First-principles data

CaIrO3-type Al2O3 by r2SCAN0 → theoretical least direct gap 8.18 eV, density 4.23 g/cm³, energy above competing phases 302 meV/atom; vs expt.: Al2O3 (R-3c): density = 3.98 g/cm³ (ceramic, sintered); Al2O3 (α, R-3c): band gap = 8.8 eV (direct)
Tl9BiTe6 in I4/m by HSE → theoretical least direct gap 0.89 eV
ZnPCl in P63/mmc by r2SCANh → theoretical least direct gap 0.87 eV, density 3.43 g/cm³, energy above competing phases 127 meV/atom
Ga2GeTe in Pmn21 by HSE → theoretical least direct gap 0.52 eV
KHg2AlTe4 in C2221 by HSE → theoretical least direct gap 1.26 eV
LaBiO3 in R-3 by HSE → theoretical least direct gap 4.37 eV, theoretical band gap with spin-orbit coupling 4.22 eV, density 7.45 g/cm³, energy above competing phases 91 meV/atom
Al2GeTe in I-42d by HSE06+D3 → theoretical least direct gap 1.56 eV, density 4.10 g/cm³
MgGeN2 in I-42d by HSE → theoretical least direct gap 3.96 eV, theoretical band gap with spin-orbit coupling 3.96 eV; vs expt.: MgGeN2 (Pna21): band gap = 4.28 eV (film, optical transmittance)
Cs2Nd2(SeO3)(TeO3)I4 in Pm by HSE (remark: 4f levels left out) → theoretical least direct gap 4.32 eV, theoretical band gap with spin-orbit coupling 3.94 eV
CdTeO3 in Pbca by HSE → theoretical least direct gap 3.54 eV
TlAsO3 in P21/c by HSE → theoretical least direct gap 4.42 eV
SiS2F12 in R-3 by HSE → theoretical least direct gap 7.45 eV